{"compound": "tetragonal Li3TaO4 (lithium tantalum oxide)", "space_group": "I-42m", "expt.": "Li3TaO4 (alloy, Fm-3m): band gap = 4.65 eV", "method": "DSH", "computed band gap [eV]": 8.98}
{"compound": "orthorhombic intermetallic WNi", "space_group": "Cmcm", "method": "LDA", "computed band gap [eV]": 0.00}
{"compound": "rhombohedral K4CdAs2 (potassium cadmium arsenide)", "space_group": "R-3m", "system": "at 6 GPa", "method": "r²SCAN", "computed band gap [eV]": 1.40}
{"compound": "tetragonal intermetallic WRh", "space_group": "P4/nmm", "expt.": "WRh (phase not stated): band gap = 0 eV (a metal, no gap)", "method": "HSE06", "computed band gap [eV]": 0.00}